First-principles data

The (001) surface plane of orthorhombic PtSiZr (Pnma) (film 11.4 angstroms in thickness) was studied in DFT-PBE, where its E_vac − EF equals 3.8 eV.

Within DFT-PBEsol, the (100) surface of HfZrO4 (P21) (10.1 Å film) is found to have an average nearest-neighbor distance ⟨dNN⟩ of 2.053 angstrom, a z_max − z_min of the slab's atomic positions of 9.268 angstrom and a shortest interatomic distance of 1.953 angstrom.

W2C (Pbcn) was studied in DFT-PBE, where its density of states N(E) averaged over approximately EF ± 0.4 eV equals 0.490 states/eV per atom.

tetragonal BCa3N3 (P4/mmm) was studied in DFT-PBE, where its V/N equals 15 Å3/atom. Measurements on it find a volume of 14.78 Å³/atom (diffraction).